compound	symmetry	lab value	method	bulk modulus [GPa]
AgAuSc2	Fm-3m	-	MACE-MPA-0 (machine-learned potential)	78
Al2Ba3Pb2	Immm	-	vdW-DF-C09	34
Al2K2O3S	R-3m	-	SevenNet-0 (machine-learned potential)	64
Cr3ZnN	Pm-3m	-	PET-OMat-S (machine-learned potential)	153
ZnCl2	R-3m	ZnCl2 (phase not stated): bulk modulus = 15.1 GPa (low-pressure phase)	DFT-LDA	29
2H-aluminum phosphide	-	AlP (F-43m): bulk modulus = 95 GPa	PBE+D4	88
Hg3S2Te	P3m1	-	SevenNet-0 (machine-learned potential)	40
In2SeTe	R3m	-	PBE+D4	26
CSi3O8	C2	-	DFT (PBEsol)	32
ClHNa2	R-3m	-	PET-OMat-S+D3(BJ) (machine-learned potential)	26
AsNb4P3	Cm	-	PET-MAD-S 1.6 (machine-learned potential)	166
Cd3Te4Zn	P-43m	-	DFT (PBEsol)	44
Hf3N2Zr	Cc	-	SevenNet-l3i5 (machine-learned potential)	176
S4SeZn5	Imm2	-	SevenNet-0+D3(BJ) (machine-learned potential)	74
half-Heusler titanium nickel tin	F-43m	bulk modulus = 124.9 GPa	rSCAN	138
HfMo4NbTa2	P4/mmm	-	SevenNet-0 (machine-learned potential)	209